Computed values

Calculations on La3FeAl2O9 [P4/mmm] ((001) in-plane biaxial strain of -1.2%) with DFT-PBEsol yield a density of states within about 0.4 eV of the Fermi level of 0.169 states/eV per atom, a spin polarisation near the Fermi level of -53.33 %, a largest spin moment on one atom of 1.930 μB, an energy relative to the unstrained cell of 4.191 meV/atom and a mean in-plane stress, positive in tension of -5.272 GPa.
Calculations on Co4NiSi10 [I4/mmm] with DFT-PBE yield a density of states within about 0.4 eV of the Fermi level of 0.278 states/eV per atom.
With RPBE, we obtain for MnFePtNi [Pmm2] (+3% biaxial strain in the (010) plane) (remark: doubtful) a density of states within about 0.4 eV of the Fermi level of 0.900 states/eV per atom and a largest spin moment on one atom of 3.657 μB.
Calculations on ordered W0.125Mo0.875N [Cm] (at 3 gigapascals) with revPBE yield a density of states within about 0.4 eV of the Fermi level of 0.404 states/eV per atom.
With WC, we obtain for CrAu4 [I4/m] (FM) a density of states within about 0.4 eV of the Fermi level of 0.561 states/eV per atom, a spin polarisation near the Fermi level of 39.65 % and a largest spin moment on one atom of 3.483 μB. Measurements on CrAu4 (Au4X structure, I4/m) find an ordered moment of 3.2 μB (for Cr, literature magnetic measurement).
With WC, we obtain for RuIr2NiSi8 [Cm] (with the lattice vectors of RuCo2NiSi8) a density of states within about 0.4 eV of the Fermi level of 0.321 states/eV per atom.
Calculations on TiNb3O8 [Immm] with revPBE yield a density of states within about 0.4 eV of the Fermi level of 0.560 states/eV per atom.
Calculations on Ge6Si5C [P3m1] with DFT-PBEsol yield a density of states within about 0.4 eV of the Fermi level of 0.093 states/eV per atom.